We ran MS1 on ordered InSe0.75S0.25 (R3m, no. 160) (biaxially strained by +1% in the (0001) plane) and found that its calculated band-gap energy is 0.69 eV.
We ran HSE on BaAu2Sn2 (I4/mmm, no. 139) and found that its calculated band-gap energy is 0.00 eV.
When Cs2N3I (P4/mbm, no. 127) is calculated with r²SCAN, the calculated band-gap energy is 4.63 eV.
We ran DD-r2SCANH on BeMgZn2S4 (P-42m, no. 111) (under biaxial strain of -1.5% in the (100) plane, other dimensions fixed) and found that its calculated band-gap energy is 4.98 eV.
When RbAuS (Cmcm, no. 63) (at the lattice parameters of CsAuS) is calculated with LDA, the calculated band-gap energy is 1.74 eV.
When ordered MgSe0.5Te0.5 (R-3m, no. 166) (2 GPa) is calculated with MGGAC, the calculated band-gap energy is 1.60 eV.
We ran SCAN on CuO (P42/mmc, no. 131) (uniaxial strain ε = -2.4% along [001]) and found that its calculated band-gap energy is 0.00 eV.
We ran HSE on Ag2PdS2 (Cmc21, no. 36) (remark: doubtful: it relaxed to a cell whose proportions differ from the given one's by over 8%) and found that its calculated band-gap energy is 1.12 eV.
When alpha-CaF2 (under +3.38% shear between [110] and [001]) is calculated with HSE, the calculated band-gap energy is 9.32 eV. As measured, unstrained CaF2 (Fm-3m) has a band gap of 12.0 eV.
We ran MVS on Al3N2P (I-4m2, no. 119) and found that its calculated band-gap energy is 0.70 eV.
When Mg2ZnBN3 (P63/mmc, no. 194) is calculated with TPSSh, the calculated band-gap energy is 1.62 eV.
We ran HSE on Y2Au2In (Cmmm, no. 65) and found that its calculated band-gap energy is 0.00 eV.
We ran AM05 on anticotunnite Li2O and found that its calculated band-gap energy is 5.74 eV. When Li2O (Fm-3m) is measured, the optical gap is 6.6 eV (optical absorption).
We ran BEEF-vdW on Zn2STe (R3m) and found that its calculated band-gap energy is 0.26 eV. As measured, ZnS0.5Te0.5 (alloy) has a band gap of 2.36 eV.
We ran BLYP on NbNi4Ga (C2/m, no. 12) (biaxially strained by +2% in the (010) plane) and found that its calculated band-gap energy is 0.00 eV.
When Ta6NiPt3 (Amm2, no. 38) (biaxially strained by -0.75% in the (100) plane) is calculated with r²SCAN, the calculated band-gap energy is 0.00 eV.
When TiMo4Al3 (I4/mmm, no. 139) is calculated with r2SCAN-L, the calculated band-gap energy is 0.00 eV.
When RhB (I4/mmm, no. 139) is calculated with r²SCAN, the calculated band-gap energy is 0.00 eV.
We ran HISS on IrPb (P63/mmc, no. 194) and found that its calculated band-gap energy is 0.00 eV.
We ran HSE on chalcopyrite ZnGeP2 (I-42d, no. 122) (under +3.38% shear between [100] and [001]) and found that its calculated band-gap energy is 1.72 eV. In experiments on unstrained ZnGeP2 (chalcopyrite, I-42d), the band gap is 2.2 eV (298 K).
When zinc-blende BP (F-43m, no. 216) (uniaxial strain ε = +1% along [110]) is calculated with HSE, the calculated band-gap energy is 1.91 eV. Experiment gives unstrained BP (F-43m) a band gap of 2.1 eV.
We ran DD-RSH-CAM on Sc2InAl2GaN6 (Pm, no. 6) and found that its calculated band-gap energy is 3.31 eV.
We ran HSE on fcc Pd (uniaxial strain ε = +1.2% along [110]) and found that its calculated band-gap energy is 0.00 eV. Experimentally, unstrained Pd (Fm-3m) has a band gap of 0 eV (a metal, no gap).
When ScInS2 (P63/mmc, no. 194) is calculated with LDA, the calculated band-gap energy is 0.39 eV.